Computed values

When hexagonal HfZrSnC (P6_3mc, #186) is calculated with MACE-MPA-0 (machine-learned potential), the atomic volume is 18 Å3/atom.
When orthorhombic ordered Sn0.5Si0.5O2 (Cmmm, #65) (+2% uniaxial strain along [001], other dimensions held) is calculated with HSE06+BSE, the refractive index at 589 nm including excitonic effects is 1.976.
We ran DFT-r2SCAN on monoclinic HfTaPt10 (C2/m, #12) (-1% biaxial strain in the (001) plane) (remark: without LO-TO splitting) and found that its highest optical phonon frequency at Γ is 187 cm-1.
We ran DFT-PBEsol on rhombohedral CdInPTe (R3m, #160) and found that its bulk modulus B0 is 51 GPa.
We ran r2SCAN+rVV10 on rhombohedral HfSi6C2Ge5 (R3m, #160) and found that its heat of formation is 0.1 eV per atom.
When Mg2Si (P-62m) is calculated with optB88-vdW, the theoretical Eg is 0.0 eV. In the lab, Mg2Si (antifluorite, Fm-3m) shows a band gap of 0.77 eV (0 K).
When orthorhombic CsAuMgTe2 (Cmme, #67) is calculated with DFT-PBEsol (remark: doubtful), the directional harmonic mean hole mass ⟨1/mh*⟩⁻¹ is 0.601 m0.
When monoclinic La4Se3SCl4 (Pm, #6) (+2.4% biaxial strain in the (001) plane, other dimensions held) is calculated with PET-OMat-S (machine-learned potential), the E_strained − E_unstrained is 10.74 meV per atom and the half-trace of the in-plane stress tensor (compression negative) is 2.603 GPa.
We ran TASK on hexagonal Hf2N2Se (P6_3/mmc, #194) (on the lattice of Hf2N2S) and found that its theoretical direct gap Eg,dir is 2.676 eV.
We ran DFT-HSE06 on Ca2RhPt3 (R-3m) and found that its heat of formation is -0.9 eV per atom.
When rhombohedral Cs4BeAs2 (R-3m, #166) is calculated with DFT-PBEsol, the CBM effective mass is 0.29 m0.
We ran MGGAC on MnGa2S4 (I-4) (-3% biaxial strain in the (001) plane) and found that its largest local spin magnetic moment μ_spin is 4.437 μB.
We ran r2SCAN+rVV10 on trigonal TiWSSe3 (P3m1, #156) (remark: without LO-TO splitting) and found that its highest optical phonon frequency at Γ is 350 cm-1.
We ran RS-DDH on trigonal CsNaCdS2 (P3m1, #156) and found that its theoretical direct gap Eg,dir is 2.590 eV.
When PtCu2Al (P4/mmm) is calculated with optB88-vdW (remark: doubtful: it includes the strain energy of another functional's geometry), the heat of formation is -0.4 eV per atom.
We ran DFT-r2SCAN on monoclinic MgPb4Te3SSe (Cm, #8) and found that its atomic volume is 30 Å3/atom.
We ran DFT-HSE06 on monoclinic Sr2CaMoO6 (C2/m, #12) and found that its theoretical Eg is 3.8 eV. When Sr2CaMoO6 (P21/c) is measured, the band gap is 2.7 eV (powder, diffuse reflectance).
We ran DFT-r2SCAN on Ga2In2AsSb3 (R3m) (remark: without LO-TO splitting) and found that its highest optical phonon frequency at Γ is 217 cm-1.
We ran SevenNet-l3i5 (machine-learned potential) on monoclinic SrMgAsO4F (C2/c, #15) and found that its shear modulus (VRH average) is 36.07 GPa, its Young's modulus (Voigt–Reuss–Hill average) is 93.41 GPa, its νH is 0.295, its vL (polycrystal) is 5.486 km s⁻¹, its polycrystalline shear wave velocity is 2.959 km s⁻¹ and its ΘD (elastic) is 412.0 K.
When tetragonal KLiZnSe2 (I-4m2, #119) is calculated with DFT-PBEsol, the heat of formation is -1.1 eV per atom.
When triclinic ordered Ba0.5Ca0.5PAs (P-1, #2) is calculated with BEEF-vdW, the atomic volume is 26 Å3/atom.
When tetragonal VZrCN (P4/nmm, #129) is calculated with MACE-MPA-0 (machine-learned potential), the elastic constant C44 is 90.03 GPa, the νH is 0.294, the vL (polycrystal) is 8.187 km s⁻¹, the polycrystalline shear wave velocity is 4.424 km s⁻¹ and the ΘD (elastic) is 661.7 K.
When Ga2SbN2As (P3m1) is calculated with PET-MAD-S 1.6 (machine-learned potential), the atomic volume is 17 Å3/atom.
When orthorhombic NbCoMo4 (Cmm2, #35) (+2.4% biaxial strain in the (001) plane) is calculated with DFT-r2SCAN, the electronic density of states near the Fermi level (within about 0.2 eV) is 0.738 states/eV per atom, the E_strained − E_unstrained is 19.74 meV per atom and the half-trace of the in-plane stress tensor (compression negative) is 8.240 GPa.
When MgTa2S6 (C2/m) is calculated with DFT-HSE06, the theoretical Eg is 2.3 eV.
When orthorhombic Cr2FeAl (Pmmm, #47) (+1.2% biaxial strain in the (001) plane) is calculated with DFT-r2SCAN, the lowest optical phonon frequency at Γ (imaginary shown as negative) is 133.5 cm-1.
When tetragonal ordered Cd0.5Zn0.5SnSb2 (I-4, #82) (at 4.5 GPa) is calculated with PET-OMat-S (machine-learned potential), the atomic volume is 31 Å3/atom.
We ran DFT (LDA) on ReAlPb (I4mm) and found that its lowest optical phonon frequency at Γ (imaginary shown as negative) is 104.5 cm-1.
When SnPtS2Se2 (C2/m) (-1.6% uniaxial strain along [001]) is calculated with HSE06+D3(BJ), the theoretical Eg is 1.0 eV.
When hexagonal ZrPdGe (P-6m2, #187) is calculated with DFT (LDA), the electronic density of states near the Fermi level (within about 0.2 eV) is 0.437 states/eV per atom and the mean Fermi speed is 4.698 10⁵ m/s.
We ran DFT (LDA) on rhombohedral Na2TlInF6 (R3, #146) and found that its theoretical direct gap Eg,dir is 4.009 eV.
When cubic SnRuGe (F-43m, #216) is calculated with PET-OMat-S (machine-learned potential), the lowest optical phonon frequency at Γ (imaginary shown as negative) is 126.8 cm-1.